{"formula": "ordered Sc0.5In0.25Al0.25N", "sg": "#8", "xc": "GGA-PBE", "lattice constant a [Å]": 10.49, "unit-cell parameter b [Å]": 3.160, "unit-cell parameter c [Å]": 5.454, "density [g/cc]": 5.357, "average nearest-neighbour interatomic distance [Å]": 2.171, "conventional unit-cell parameter β [deg]": 99.49}
{"formula": "CuIn2PS2", "sg": "#119", "xc": "LAK", "calculated Eg (direct) [eV]": 0.572}
{"formula": "strontium iron iodide Sr2FeI6", "sg": "#225", "case": "at 2 GPa", "xc": "GGA-PBEsol", "calculated Eg (direct) [eV]": 0.457}
{"formula": "Si3C2", "sg": "#8", "case": "-1.6% uniaxial strain along [010]", "xc": "GGA-PBE", "volume per atom [Å³/atom]": 11.9}
{"formula": "In2CS", "sg": "#156", "xc": "MACE-MPA-0 (machine-learned potential)", "volume per atom [Å³/atom]": 21.0}
{"formula": "ordered Ba0.5Sr0.5GeO3", "sg": "#123", "xc": "WC", "remark": "doubtful", "DOS within ~0.2 eV of EF [states/eV per atom]": 0.047}
{"formula": "niobium molybdenum nitride Nb5MoN6", "sg": "#187", "xc": "GGA-PBEsol", "volume per atom [Å³/atom]": 10.5}
{"formula": "barium strontium tantalum oxide Ba3SrTa2O9", "sg": "#164", "xc": "r²SCAN+rVV10", "harmonic average of the effective mass of holes over crystal directions [m0]": 1.562}
{"formula": "Ni", "sg": "Fm-3m", "case": "spins alternating (111) planes", "measured": "Ni (Fm-3m): saturation moment per atom = 0.616 μB", "xc": "LDA", "net spin moment [μB/atom]": 0.00}
{"formula": "ordered Hf0.5Zr0.5O2", "sg": "#115", "case": "+1.5% biaxial strain in the (001) plane, other dimensions held", "xc": "PBE0@PBE", "calculated energy gap [eV]": 6.77}
{"formula": "Mg2CdZnO4", "sg": "P4/mmm", "xc": "r²SCAN", "volume per atom [Å³/atom]": 10.6}
{"formula": "Ge2SbAuTe5", "sg": "#156", "case": "+1% biaxial strain in the (0001) plane", "xc": "r²SCAN+rVV10", "DOS within ~0.2 eV of EF [states/eV per atom]": 0.535}
{"formula": "SiO2", "sg": "#182", "case": "-1.2% biaxial strain in the (0001) plane", "measured": "SiO2 (amorphous): electron mass = 0.5 m_e (film, tunnelling effective mass, thermally grown thin oxide, Fowler-Nordheim tunnelling)", "xc": "GGA-PBE", "electron band mass [m0]": 0.56}
{"formula": "TiSiO4", "sg": "Cmmm", "xc": "GGA-PBE", "harmonic average of the effective mass of holes over crystal directions [m0]": 1.884, "G_VRH [GPa]": 144.5, "isotropic Young's modulus in the Voigt–Reuss–Hill (VRH) scheme [GPa]": 359.9}
{"formula": "nickel tin antimonide Ni3Sn2Sb2", "sg": "#12", "case": "+3% uniaxial strain along [001], other dimensions held", "xc": "GGA-PBE", "DOS within ~0.2 eV of EF [states/eV per atom]": 0.419}
{"formula": "ordered Ge0.5Sn0.5O2", "sg": "#11", "xc": "rigid-ion Morse (force field)", "remark": "doubtful", "volume per atom [Å³/atom]": 11.7}
{"formula": "Bi4AsTe4Cl", "sg": "#12", "xc": "PBE+D3(BJ)", "lattice constant a [Å]": 19.70, "unit-cell parameter b [Å]": 4.292, "unit-cell parameter c [Å]": 7.455, "density [g/cc]": 7.729, "average nearest-neighbour interatomic distance [Å]": 3.034, "conventional unit-cell parameter β [deg]": 96.84}
{"formula": "Ge3C", "sg": "#160", "xc": "GGA-PBE", "lattice constant a [Å]": 3.663, "unit-cell parameter c [Å]": 18.40, "density [g/cc]": 5.357, "average nearest-neighbour interatomic distance [Å]": 2.144, "minimum first-shell coordination distance d_min of C [Å]": 2.008, "maximum first-shell C–neighbour separation r_max [Å]": 2.195}
{"formula": "Mo-Ti-Al compound MoTi2Al6", "sg": "#21", "xc": "WC", "DOS within ~0.2 eV of EF [states/eV per atom]": 0.933}
{"formula": "ordered Mg0.25Zn0.75O", "sg": "#8", "case": "Cm order with 46% unlike pairs", "xc": "RPBE", "remark": "doubtful: it includes the strain energy of another functional's geometry", "energy per atom referenced to the Pm atomic arrangement [meV atom⁻¹]": -0.240}
{"formula": "ordered Ge0.5Si0.5O2", "sg": "#113", "xc": "rigid-ion Morse (force field)", "volume per atom [Å³/atom]": 8.9}
{"formula": "Sc-Ti-Nb-Ag compound Sc2TiNbAg4", "sg": "#25", "xc": "PET-OMat-S (machine-learned potential)", "bulk elastic modulus [GPa]": 94}
{"formula": "ZnGeO3", "sg": "C2/c", "case": "+3.6% uniaxial strain along [001]", "xc": "GGA-PBE", "maximum first-shell O–neighbour separation r_max [Å]": 2.034, "avg. transverse strain εT [%]": 2.012}
{"formula": "strontium lead titanium oxide SrPbTi2O6", "sg": "#107", "case": "on the lattice of BaSrTi2O6", "xc": "rev-vdW-DF2", "remark": "doubtful", "electron band mass [m0]": 0.68}